First-principles data

compound, symmetry, system, theory, remark, result, lab value
ordered In0.25Ga0.25Al0.5N, P3m1, "(11-20) surface, 8.1 Å thick film", DFT-PBEsol, -, ionization energy 5.46 eV, -
CuAl7, Cmmm, "neutral Cu-on-Al antisite (next to 12 Al), 32-atom cell", PW91, -, density of states within about 0.4 eV of the Fermi level 0.382 states/eV per atom, -
ordered Si1.5Ge0.5C, Imm2, "(100) surface, 4.8 Å thick film", DFT-PBE, -, density of states within about 0.2 eV of the Fermi level 0.505 states/eV per atom, -
Hf3C2N, I4/mmm, "neutral C vacancy, 30-atom host supercell, chemical potentials taken from the elemental phases", optB88-vdW, doubtful: it includes the strain energy of another functional's geometry, formation energy 1.95 eV, -
HfPtSi2, Pmn21, "neutral Si antisite on the Pt site, 32-atom host supercell", DFT-PBEsol, -, density of states within about 0.4 eV of the Fermi level 0.368 states/eV per atom, -
Ga2Al2NAs2P, Cm, -, PBE0@PBE, -, theoretical band gap 1.81 eV, -
fcc copper, -, "neutral vacancy, 27-atom host supercell, chemical potentials taken from the elemental phases", DFT-PBEsol, -, formation energy 1.15 eV, "Cu (fcc, Fm-3m): vacancy formation energy = 1.17 eV (differential dilatometry)"
zirconium silicon sulfide, P4/nmm, "(100) surface, 7.0 Å thick film", PET-MAD-S 1.6 (machine-learned potential), -, surface energy 1.67 J/m2, -
HfO2, P42/nmc, -, DFT (r2SCAN), -, volume 10.9 Å³/atom, HfO2 (P21/c): volume = 11.53 Å³/atom (diffraction)
CaZn2Sb2, P-3m1, "neutral Ca vacancy, 30-atom cell, from the pure elements", AM05, doubtful: it includes the strain energy of another functional's geometry, formation energy 3.19 eV, -
ordered Ta0.5Nb0.5C, P-6m2, -, DFT (LDA), -, density of states within about 0.4 eV of the Fermi level 0.428 states/eV per atom, -
fcc platinum, -, "(110) surface, 9.7 Å thick film", DFT-PBEsol, -, work function 5.31 eV, "work function = 5.84 eV (single crystal, (110) face, field emission)"